Calculated properties

As measured, unstrained FeSi (P213) has a shear modulus of 116.5 GPa (ultrasonic interferometry with synchrotron X-rays), a Young's modulus of 310 GPa, a C11 of 316.7 GPa (single crystal, 300 K) and a C12 of 112.9 GPa (single crystal, 292.8 K, ultrasonic pulse-echo). Calculations on FeSi [P2₁3] (at the lattice parameters of OsSi) with DFT (PBEsol) yield a DOS within ~0.2 eV of E_F of 0.922 states/eV per atom, a spin polarization P close to the Fermi level of -75.09 %, a G_H of 58.82 GPa, a polycrystalline Young's modulus (Hill) of 126.4 GPa, an elastic modulus C11 of 101.1 GPa and an elastic modulus C12 of 23.67 GPa.
With rev-vdW-DF2, we obtain for IrLi [P6̄m2] a DOS within ~0.2 eV of E_F of 0.651 states/eV per atom.
Calculations on Cd₂I₃P₃Si₂ [Cm] with PBE+D2 yield a DOS within ~0.2 eV of E_F of 0.212 states/eV per atom.
Calculations on SnGeSi [C2/m] with DFT (PBEsol) yield a DOS within ~0.2 eV of E_F of 0.087 states/eV per atom.